Calculated properties

HISS+SOC run on WAl3 intermetallic in Pm-3m finished: calculated band gap = 0.0 eV
HSE06 run on LiCN in Pnma (remark: doubtful: two programs disagree under PBEsol) finished: unit cell dimension c = 6.776 Å [expt.: a = 8.73, b = 3.73, c = 6.52 Å (diffraction, on the paper's own axes)]